| Compound | Symmetry | Case | Method | Remark | Result | experiment |
|---|---|---|---|---|---|---|
| Al4Te2SeS | R3m | - | vdW-DF-C09 | - | volume 27 Å³ per atom | - |
| SnGe3C2 | Cm | - | DFT-LDA | - | volume 16 Å³ per atom | - |
| Na3Rb3As2 | R-3m | - | OFR2 | - | mean electron effective mass 0.10 electron masses | - |
| Au2Ca5O8 | I4/mmm | - | GGA-PBEsol | without LO-TO splitting | highest zone-center phonon frequency 624 cm⁻¹ | - |
| BiOsBa2O6 | R-3 | under 1.5 GPa | HSE06 hybrid DFT | not the ground state | lattice constant a 6.005 Å; lattice constant c 14.51 Å; density 8.462 g/cm³; mean distance to the nearest neighbour 2.151 Å; shortest distance from Bi to its first shell of neighbours 2.301 Å; longest distance from Bi to its first shell of neighbours 2.301 Å | - |
| Cd3Ge3S2Se2Te2 | Cm | - | optB88-vdW | - | formation energy -0.4 eV per atom | - |
| AlGa2As3 | P-3m1 | in the In2AlAs3 lattice | HSE06 hybrid DFT | - | density of states within about 0.2 eV of the Fermi level 0.496 states/eV per atom | - |
| Au2P2SeS3 | P1 | - | rVV10 | - | highest zone-centre vibration of the computed cell 609.5 cm⁻¹; energy of mixing from AuPS2 and AuPSe2 in the Cm structure 11.59 meV/atom | - |
| Ca2CdZnTe4 | I-4 | - | r2SCAN meta-GGA | without LO-TO splitting | highest zone-center phonon frequency 189 cm⁻¹ | - |
| Sn3Se4Te2 | P-3m1 | - | rVV10 | - | lowest optical phonon at the zone centre (negative if imaginary) 19.98 cm⁻¹ | - |
| ScRhAu2 | I4/mmm | - | PET-OMat-S (machine-learned potential) | without LO-TO splitting | highest zone-center phonon frequency 217 cm⁻¹ | - |
| Y4Sb2S3 | P-3m1 | - | rVV10 | without LO-TO splitting | highest zone-center phonon frequency 253 cm⁻¹ | - |
| SnKSb | P3m1 | - | HSE06 hybrid DFT | - | theoretical band gap 0.7 eV | SnKSb (P63mc): band gap 0.54 eV (powder, diffuse reflectance) |
| orthorhombic PbCsBr3 | Pnma | uniaxial strain ε = -0.8% along [001] | r2SCAN meta-GGA | - | theoretical band gap 3.3 eV | - |
| AgBS2 | C2/m | on the lattice of AgBSe2 | GGA-PBEsol | - | lowest optical phonon at the zone centre (negative if imaginary) 48.99 cm⁻¹ | - |
| GaIrRuHf | F-43m | - | r2SCAN meta-GGA | - | formation energy -0.9 eV per atom | - |